formula & symmetry & case & functional & remark & result & experimental value \\
\hline
monoclinic P & P2/m & -0.5% uniaxial strain along [010] & r2SCAN+D3(BJ) & - & lowest optical phonon at the zone centre (negative if imaginary) 160.2 cm⁻¹ & - \\
ZnCd3Hg2Se4Te2 & Cm & - & Stillinger-Weber (force field) & - & shear modulus (Hill average) 22.52 GPa; Young's modulus (Hill average) 58.76 GPa; highest zone-centre vibration of the computed cell 292.8 cm⁻¹; energy of mixing from Cd2HgSe2Te and Zn2HgSe2Te in the P3m1 structure 5.658 meV/atom; Poisson's ratio (Hill average) 0.305; longitudinal speed of sound in a polycrystal 3.475 km/s & - \\
CsGeSb & P3m1 & - & WC+SOC & - & calculated band gap 0.00 eV & - \\
tetragonal Ag$_5$BrI$_4$ & I4/mmm & +1% biaxial strain in the (110) plane & DFT (r2SCAN) & without LO-TO splitting & top optical phonon 114 cm⁻¹ & - \\
CaPd2AsP3 & Imm2 & +1.2% biaxial strain in the (001) plane & PET-OMat-S (machine-learned potential) & without LO-TO splitting & top optical phonon 443 cm⁻¹ & - \\
monoclinic HgMoO$_4$ & C2/c & +2.4% uniaxial strain along [100], other dimensions held & hybrid DFT (HSE06) & - & calculated band gap 3.43 eV & - \\
L10 MnPd & P4/mmm & -0.75% uniaxial strain along [110] & DFT (r2SCAN) & - & net moment 0.00 μB per atom & - \\
tetragonal LaNiPdAs$_2$ & I$\bar{4}$m2 & +1.5% biaxial strain in the (110) plane & DFT (PBEsol) & without LO-TO splitting & top optical phonon 231 cm⁻¹ & - \\
rhombohedral Mg$_4$HgS$_5$ & R3m & - & DFT (PBEsol) & - & lowest optical phonon at the zone centre (negative if imaginary) 27.18 cm⁻¹ & - \\
orthorhombic Ni$_2$Fe$_3$ & Immm & - & MACE-MPA-0 (machine-learned potential) & - & volume 11.5 Å³ per atom & - \\
cubic LaAg$_5$ & F$\bar{4}$3m & - & MS2 & doubtful: it includes the strain energy of another functional's geometry & energy of formation -0.19 eV per atom & - \\
VNb3C2N2 & P3m1 & - & DFT (r2SCAN) & - & volume 10.6 Å³ per atom & - \\
Mg3Zn2O5 & C2/m & - & DFT (PBEsol) & - & static permittivity 15.4 & - \\
rhombohedral InGa$_3$Al$_4$As$_8$ & R3m & on the lattice of InGa3Al4P8 & MVS & - & calculated smallest direct gap 2.296 eV & - \\
rhombohedral SrPbO$_3$ & R$\bar{3}$ & on the lattice of BaPbO3 & AK13 & - & mean electronic relative permittivity 4.147; long-wavelength refractive index (mean over directions) 2.037 & - \\
monoclinic InAlCl$_6$ & C2 & +1% biaxial strain in the (001) plane, other dimensions held & HSE06+D3 & - & mean distance to the nearest neighbour 2.359 Å; shortest distance from Cl to its first shell of neighbours 2.331 Å; longest distance from Cl to its first shell of neighbours 2.532 Å & - \\
tetragonal Ir$_2$PdGa$_3$ & P4/mmm & +3% shear strain between [100] and [001] & hybrid DFT (HSE06) & - & calculated band gap 0.00 eV & - \\
K2CaCdSb2 & P-4m2 & +2.4% uniaxial strain along [100] & r2SCAN+rVV10+SOC & - & calculated band gap 0.94 eV & - \\
rhombohedral Sc$_4$Au$_3$In & R$\bar{3}$m & - & rMS-RPBEl & - & calculated band gap 0.00 eV & - \\
rhombohedral BaSrPtSi & R3m & - & DFT (LDA) & - & energy of formation -0.73 eV per atom & - \\
hexagonal ZrTiGe & P$\bar{6}$2m & - & PET-OMat-S (machine-learned potential) & - & bulk modulus 126 GPa & - \\
tetragonal Zn$_2$SeTe & P4/mmm & - & MS2 & - & energy of formation -0.23 eV per atom & - \\
tetragonal LiNaGa$_2$S$_4$ & I$\bar{4}$ & - & DFT (PBEsol) & - & mean electron mass 0.31 electron masses & - \\
tetragonal BiGaO$_2$S & P4mm & - & DFT (r2SCAN) & - & mean electron mass 0.31 electron masses & - \\
tetragonal InTiGa$_2$ & P4/mmm & - & DFT (PBEsol) & - & volume 17.1 Å³ per atom & - \\
tetragonal BaNiSn$_2$Ge & I4mm & on the lattice of SrNiSn2Ge & WC & - & calculated band gap 0.00 eV & - \\
tetragonal MgCu$_2$SnTe$_4$ & I$\bar{4}$2m & - & r2SCAN+rVV10 & - & volume 29.5 Å³ per atom & - \\
Te & P3121 & at 1.5 GPa & B1WC & - & volume 31.1 Å³ per atom & Te (P3121) at ambient pressure: volume 33.94 Å³/atom (diffraction) \\
Na3TeF & Pm-3m & -1.6% biaxial strain in the (001) plane & MACE-MPA-0 (machine-learned potential) & - & lowest optical phonon at the zone centre (negative if imaginary) 112.5 cm⁻¹ & - \\
cubic BaY$_2$O$_4$ & Fd$\bar{3}$m & - & hybrid DFT (HSE06) & - & lowest optical phonon at the zone centre (negative if imaginary) 112.0 cm⁻¹ & - \\
monoclinic Rb$_2$SnZn$_2$Te$_4$ & C2/m & - & SCAN+rVV10 & doubtful & hole mass (harmonic mean over directions) 0.724 m_e & - \\
Ta2ZrWC2 & P3m1 & - & DFT (r2SCAN) & - & density 12.94 g/cm³; mean distance to the nearest neighbour 2.190 Å; lattice constant a 3.137 Å; lattice constant c 9.950 Å; mean distance from the Zr site to its 3 nearest neighbours 2.290 Å & - \\